Calculations on MnNiS2 (Fd-3m) with MACE-MPA-0 (machine-learned potential) yield a compression modulus of 80 GPa.
With DFT (PBEsol), we obtain for LiIn3 (Pm-3m) a compression modulus of 42 GPa.
Calculations on TiNbSe<sub>2</sub>Te<sub>2</sub> (Pm, monoclinic) with MACE-MPA-0 (machine-learned potential) yield a compression modulus of 19 GPa.
Calculations on Ta<sub>3</sub>SbO<sub>10</sub> (Pm, monoclinic) with MACE-MPA-0 (machine-learned potential) yield a compression modulus of 33 GPa.
With PET-OMAD-S (machine-learned potential), we obtain for PbSi2N4 (P21/m) a compression modulus of 170 GPa.
Calculations on Fe2CoPd (R-3m) with PET-OMat-S (machine-learned potential) yield a compression modulus of 167 GPa.
With DFT (PBE), we obtain for Al<sub>3</sub>P<sub>2</sub>Sb (Imm2, orthorhombic) a compression modulus of 69 GPa.
Calculations on In2TlAlSbAs3 (Cm) with MACE-MPA-0 (machine-learned potential) yield a compression modulus of 48 GPa.
With PET-OMat-S (machine-learned potential), we obtain for Ga<sub>4</sub>AlP<sub>5</sub> (I-4, tetragonal) a compression modulus of 76 GPa.
With DFT-LDA, we obtain for rock salt lead monoselenide (Fm-3m, cubic) a compression modulus of 59 GPa. Measurements on it find a bulk modulus of 47.9 GPa (rock salt, 298 K, high-pressure neutron powder diffraction).
With PET-OMAD-S (machine-learned potential), we obtain for δ′-niobium(III) nitride (P6<sub>3</sub>/mmc, hexagonal) a compression modulus of 303 GPa. Experimentally, NbN (hexagonal epsilon-NbN, P63/mmc) has a bulk modulus of 360 GPa (powder, synchrotron XRD in diamond-anvil cell).
With MACE-MPA-0+D3(BJ) (machine-learned potential), we obtain for RbBH<sub>8</sub>O<sub>7</sub> (P-1, triclinic) a compression modulus of 21 GPa.